Calculated properties

| crystal | space group | system | method | remark | result | measured |
|---|---|---|---|---|---|---|
| Au6Ni5 | Immm | - | DFT (r2SCAN) | - | theoretical density 15.01 g/cc; avg. NN distance rNN 2.602 Å; lattice parameter a 4.167 Å; lattice parameter b 6.317 Å; length of lattice vector c 12.40 Å; average first-shell bond length around the Ni site 2.704 Å | - |
| TaWNb2Si4As4 | I4mm | - | hybrid DFT (HSE06) | - | theoretical energy band gap 0.0 eV | - |
| V3Te2Se2 | C2/m | NM calculation | TM | - | theoretical energy band gap 0.0 eV | - |
| BaPbMnO4 | I4mm | - | PBEsol+U | - | largest local spin magnetic moment μ_spin 3.011 μB | - |
| B2Al5P7 | R3m | - | DFT (r2SCAN) | doubtful | conduction-band effective mass 0.42 m_e | - |
| BaCaMn4As4 | Pm | biaxially strained by +2% in the (001) plane, cell otherwise fixed | DFT (PBEsol) | - | avg. NN distance rNN 2.557 Å; shortest Ca–neighbor distance in the first coordination shell 3.048 Å; maximum first-shell bond length around calcium 3.242 Å | - |
| In2F3 | C2/m | - | hybrid DFT (HSE06) | - | lattice parameter a 15.68 Å; lattice parameter b 4.312 Å; length of lattice vector c 6.001 Å; theoretical density 5.083 g/cc; avg. NN distance rNN 2.227 Å; ∠(a, c) of the conventional cell 112.6 ° | - |
| Mg2Ge2NSb3 | C2 | - | DFT (PBEsol) | - | D(E) averaged from about 0.2 eV below to about 0.2 eV above EF 0.068 states/eV per atom | - |
| GaIn4As2Sb3 | I-4m2 | - | hybrid DFT (HSE06) | - | theoretical energy band gap 0.2 eV | - |
| SiO2 | P6222 | +2.4% uniaxial strain along [0001] | evGW@r2SCAN | - | theoretical energy band gap 9.7 eV | unstrained SiO2 (phase not stated): band gap = 9.0 eV (indirect) |
| Na3InCl6 | R3 | - | DD-r2SCANH | - | theoretical energy band gap 7.2 eV | - |
| Pt2NiAg3 | C2/m | - | DFT (PBEsol) | without LO-TO splitting | highest-frequency Γ mode without LO–TO splitting 211 1/cm | - |
| CuAlBr4 | I-4 | on the lattice of CuGaBr4 | DFT (PBEsol) | - | Voigt–Reuss–Hill shear modulus 6.69 GPa; Hill-averaged Young's modulus 15.80 GPa; stiffness matrix element C11 13.45 GPa; stiffness matrix element C12 1.26 GPa; stiffness matrix element C13 7.99 GPa | - |
| CaGeC2O6 | R-3 | - | DFT (PBEsol) | - | median of the optical transition energies 7.350 eV | - |
| Ba3Nb2TiO9 | P-3m1 | at 10 GPa | DFT (PBEsol) | - | atomic volume 13 A^3/atom | - |
| KTaF6 | R-3m | - | HSE06+BSE | - | median of the optical transition energies 12.24 eV | - |
| Ru7Ga3 | C2/m | - | DFT (PBEsol) | - | D(E) averaged from about 0.2 eV below to about 0.2 eV above EF 0.824 states/eV per atom; Voigt–Reuss–Hill shear modulus 79.15 GPa; Hill-averaged Young's modulus 215.5 GPa; polycrystalline Poisson's ratio ν (Hill average) 0.361; longitudinal wave velocity of the polycrystalline aggregate 5.696 km/s; transverse acoustic velocity vT in polycrystalline form 2.657 km/s | - |
| Ag3TlTiS4 | P-43m | - | WC | - | conduction-band effective mass 1.05 m_e | - |
| Sn2H7N3O2 | P-1 | - | r2SCAN+D3(BJ) | doubtful | lattice parameter a 4.716 Å | - |
| SnHg3Se2Te2 | Cmm2 | - | hybrid DFT (HSE06) | - | theoretical minimum direct energy gap 0.953 eV | - |
| Sc2OS2 | P4/nmm | (001) biaxial strain, ε = +1.2% | HSEsol | - | theoretical minimum direct energy gap 0.757 eV | - |
| Ba2Pd4AuBi3 | P-4m2 | - | DFT (PBEsol) | - | ΔEf -0.6 eV/atom | - |
| C6H4S4 | P21/c | at p = 6 GPa | r2SCAN+D3(BJ)-ATM | - | atomic volume 11 A^3/atom | C6H4S4 (P21/c) at ambient pressure: volume = 13.96 Å³/atom (150 K, diffraction) |
| Li2SiSe2S | Cmc21 | - | DFT (PBEsol) | - | atomic volume 21 A^3/atom | - |
| Ta4Rh4As3P | Pm | - | HISS | - | theoretical energy band gap 0.0 eV | - |
| caesium dichlorobromide | P63/mmc | (0001) biaxial strain, ε = +2% | PBE0 | - | theoretical energy band gap 4.7 eV | - |
| Rb2AgCrI6 | P-3m1 | in the ferromagnetic phase | DFT (r2SCAN) | - | atomic volume 41 A^3/atom | - |
| 8H-carborundum | P63mc | - | G0W0+BSE | - | median of the optical transition energies 7.444 eV | - |
| Pd6BiAs | R-3m | under uniaxial strain of +0.75% in the [0001] direction | DFT (r2SCAN) | - | D(E) averaged from about 0.2 eV below to about 0.2 eV above EF 0.606 states/eV per atom; energy relative to the unstrained structure 0.448 meV atom⁻¹; uniaxial stress (tension positive) 1.158 GPa | - |
| CaYFe2O5 | P4/mmm | lattice fixed to that of BaYFe2O5 | DFT (PBEsol) | - | D(E) averaged from about 0.2 eV below to about 0.2 eV above EF 0.397 states/eV per atom; spin polarization near the Fermi level -35.69 %; largest local spin magnetic moment μ_spin 2.907 μB | - |
| Pt5Cu | P4/mmm | - | HLE17 | - | D(E) averaged from about 0.2 eV below to about 0.2 eV above EF 1.459 states/eV per atom | - |
| BaCuZn2 | Cmcm | biaxially strained by +3% in the (100) plane, cell otherwise fixed | DFT (r2SCAN) | - | avg. in-plane stress (+ = tension) 2.678 GPa | - |